{"compound": "In4P3Sb", "space_group": "P-43m", "method": "DFT (r2SCAN)", "electron effective mass [m_e]": 0.04}
{"compound": "bcc iron", "space_group": "Im-3m, #229", "system": "(001) surface, slab thickness = 7.2 Å", "method": "DFT (PBEsol)", "spin polarization around the Fermi energy [%]": -38.15, "largest single-site spin moment (m_max) [μB]": 2.910}
{"compound": "MoWSe4", "space_group": "P-6m2, #187", "system": "neutral molybdenum monovacancy, 24-atom supercell", "method": "PBE+D3(BJ)", "calculated largest spacing between adjacent energy levels near the Fermi level [eV]": 0.245, "calculated ε(lowest unoccupied) − ε(highest occupied) [eV]": 0.000, "experiment": "Mo0.5W0.5Se2 (monolayer, P63/mmc): optical gap = 1.63 eV (monolayer, 12 K, photoluminescence)"}
{"compound": "IrSi (iridium monosilicide)", "system": "(100)-oriented film, thickness ≈ 8 Å", "method": "DFT (r2SCAN)", "workfunction [eV]": 5.1}
{"compound": "In2GaAlSb4", "space_group": "R3m", "system": "(11-20) surface, 4.6 Å film", "method": "DFT (PBE)", "average nearest-neighbor distance [Å]": 2.718, "separation of the film's two opposite outermost atomic planes [Å]": 3.122, "separation of the closest pair of atoms [Å]": 2.645}
{"compound": "CaNi2P2", "space_group": "I4/mmm, #139", "system": "(100) surface, slab thickness = 7.7 Å", "method": "DFT (PBE)", "electronic DOS in a window of about ±0.2 eV centered on the Fermi energy [states/eV per atom]": 0.502}
{"compound": "NiPt", "system": "(100) film, about 9 Å thick ({111} on the underlying cubic axes)", "method": "DFT (PBE)", "workfunction [eV]": 5.4}
{"compound": "Mg2CdZnO4", "space_group": "P4mm", "system": "(110) surface, 11.1 Å film", "method": "MACE-MPA-0 (machine-learned potential)", "surface energy [J/m²]": 0.5}
{"compound": "rock-salt sodium chloride", "space_group": "Fm-3m, #225", "system": "(001) surface, slab thickness = 14.0 Å", "method": "MS2", "ionization energy [eV]": 7.0, "experiment": "NaCl (Fm-3m): ionisation energy = 8.54 eV (photoelectric threshold)"}
{"compound": "AlBN2", "space_group": "Pmc2_1, #26", "system": "mercury replacing aluminum, with 25% mercury", "method": "TPSS", "total magnetization of the cell [μB]": 1, "largest single-site spin moment (m_max) [μB]": 0.238}
{"compound": "KSnAs", "space_group": "P6_3mc, #186", "system": "(10-10) surface, slab thickness = 3.6 Å", "method": "hybrid DFT (HSE06)", "ionization energy [eV]": 4.6}
{"compound": "GeGaSbTe4", "space_group": "R3m, #160", "method": "rev-vdW-DF2", "cell length a [Å]": 4.176, "c lattice constant [Å]": 40.30, "density [g/cm^3]": 6.340, "average nearest-neighbor distance [Å]": 2.900, "mean layer spacing [Å]": 13.43}